When GaSe (P-6m2) is measured, the ionisation energy is 5.4 eV (ultraviolet photoemission in ultrahigh vacuum). When a sheet of gamma-GaSe (space group R3m) (1 layer) is calculated with HSE06+D4, the E_vac − E_VBM is 6.42 eV.
When an atomically thin sheet of IPZn2 (space group R3m) (N = 2 layers) is calculated with PBE+D3(BJ) (remark: doubtful), the E_vac − E_VBM is 3.95 eV.
When the (110) facet of AlB2P3 (space group Cmc21) (15.5 Å thick film) is calculated with PBE0@PBE, the E_vac − E_VBM is 5.74 eV.
When an atomically thin sheet of vanadium molybdenum oxide V2MoO8 is calculated with DFT (r2SCAN) (remark: doubtful), the E_vac − E_VBM is 8.77 eV.
In the lab, the (110) surface of GaAs (F-43m) shows an ionisation energy of 5.5 eV (zinc blende, single crystal, (110) face, cleaved in UHV). We ran AM05 on the (110) surface of zinc-blende GaAs (space group F-43m) (4.0 Å film) and found that its E_vac − E_VBM is 5.09 eV.
We ran DFT (PBEsol) on an atomically thin sheet of Bi2S3Sb2SeTe2 and found that its E_vac − E_VBM is 5.87 eV.
We ran DFT (PBEsol) on the (001) facet of lutetium silver selenide LuAgSe2 (space group P212121) (20.1 Å thick film) and found that its E_vac − E_VBM is 5.76 eV.
We ran DFT (PBE) on the (11-20) facet of gallium aluminum phosphide GaAlP2 (space group P3m1) (5.8 Å thick film) and found that its E_vac − E_VBM is 5.72 eV.
We ran HSE06@PBE on the (010) surface of BaSnS2 (space group P21/c) (18.0 Å film) and found that its E_vac − E_VBM is 4.07 eV.
We ran DFT (PBEsol) on the (11-20) facet of Al3AsP2 (space group P3m1) (3.9 Å thick film) and found that its E_vac − E_VBM is 5.91 eV.
We ran WC on a sheet of CdCl2 (space group R-3m) (2 layers) and found that its E_vac − E_VBM is 7.96 eV.
When the (100) facet of tetragonal zirconia (5.4 Å thick film) is calculated with PBE0@PBE, the E_vac − E_VBM is 6.27 eV.
Experimentally, SiO2 (amorphous) has an ionisation energy of 9.4 eV. When the (110) surface of SiO2 (space group C2221) (4.3 Å film) is calculated with DFT (PBEsol), the E_vac − E_VBM is 8.36 eV.
When ZnS (phase not stated) is measured, the ionisation energy is 7.5 eV. When the (11-20) facet of 4H-zinc sulfide (3.8 Å thick film) is calculated with DFT (PBE), the E_vac − E_VBM is 6.27 eV.
We ran revPBE on the (11-20) surface of Si2GeSn (space group R3m) (4.1 Å film, hydrogen-capped) and found that its E_vac − E_VBM is 4.94 eV.
We ran DFT (PBEsol) on the (0001) facet of ilmenite cadmium metastannate (space group R-3) (10.0 Å thick film) and found that its E_vac − E_VBM is 6.46 eV.
We ran DFT (r2SCAN) on the (010) surface of ScAlN2 (space group Cm) (10.1 Å film) and found that its E_vac − E_VBM is 4.55 eV.
When the (11-20) facet of 3R-copper gallium oxide (5.9 Å thick film) is calculated with B3LYP+D3(BJ), the E_vac − E_VBM is 5.78 eV.
When the (100) facet of As3Ga5P2 (space group Imm2) (5.9 Å thick film) is calculated with DFT (PBEsol), the E_vac − E_VBM is 5.15 eV.
We ran hybrid DFT (HSE06) on a neutral Sb-on-Bi antisite in a sheet of BiSbSeTe2 (35-atom cell) (remark: doubtful) and found that its E_vac − E_VBM is 5.56 eV.
When the (110) facet of aluminum scandium gallium nitride AlScGaN3 (space group I4mm) (6.5 Å thick film) is calculated with PW91, the E_vac − E_VBM is 4.25 eV.
We ran DFT (PBE) on the (101) surface of HfO2 (space group P42/nmc) (11.9 Å film) and found that its E_vac − E_VBM is 6.75 eV.
When the (010) facet of sodium silver indium sulfide Na2AgIn3S6 (space group C2/m) (17.0 Å thick film) is calculated with DFT (PBEsol), the E_vac − E_VBM is 4.94 eV.
When the (11-20) facet of CGeSiSn (space group R3m) (3.7 Å thick film) is calculated with DFT (PBEsol), the E_vac − E_VBM is 4.96 eV.